Q: What does r2SCAN+rVV10 give for SnRu6Mo12Se24 in P-1?
A: The ΔHf is -0.60 eV atom⁻¹.

Task: estimate the PBEsol ΔSCF, scaled to measurement result for KS4SiY in P21.
Answer: E_abs(Ce³⁺, lowest 4f→5d) 2.93 eV and emission energy Eem of the 5d → 4f transition of Ce³⁺ 2.59 eV

Q: What does GGA-PBE give for ThCr2Si2-type As2BaNi2?
A: The mean atomic volume is 20.4 Å³/atom.

Task: estimate the r²SCAN result for a (011)-oriented AcAlSi surface in Imma.
Answer: WF 2.26 eV

Task: estimate the HSE06+D3 result for Al2Se2Te in Cc.
Answer: mean atomic volume 25.4 Å³/atom

Q: What does HSE give for rhombohedral BaTiO3 in R3m?
A: The calculated electronic band gap is 3.98 eV.
Experiment gives BaTiO3 (perovskite) a band gap of 3.2 eV (approximate, undoped).

Q: What does VASP (PBEsol with hybrid band edges) give for cubic BN doped with beryllium to a concentration of 10^16.8 cm⁻³ and annealed at 700 °C after growth at 1700 °C, anion share 1 and a hydrogen pressure of 10^−0.5 bar (remark: hydrogen from H2 or its compound with the anion, whichever gives it the lower chemical potential; in holes, at the solubility limit)?
A: The common logarithm of the doping limit per cubic centimetre is 16.17.

Q: What does r²SCAN give for HgNaO4P in Cmcm?
A: The bulk modulus is 77 GPa.